ScAl2N3 (space group I-4m2, #119), -1.5% uniaxial strain along [110] by PBEsol => theoretical lowest direct band-gap energy E_dir 2.330 eV
B2 MgAg (space group Pm-3m, #221), at 10 GPa by PBEsol => a-axis lattice constant 3.168 Å, volumetric mass density 6.901 g/cm³, mean distance to the closest neighbouring atom 2.744 Å, minimum distance from Ag to its nearest neighbors 2.744 Å, d_max from Ag to its first coordination shell 2.744 Å, relative change in volume ΔV/V0 -10.20 %; vs measured: MgAg (Pm-3m) at ambient pressure: a = 3.302 Å (diffraction), density = 6.042 g/cm³ (single crystal, 298 K)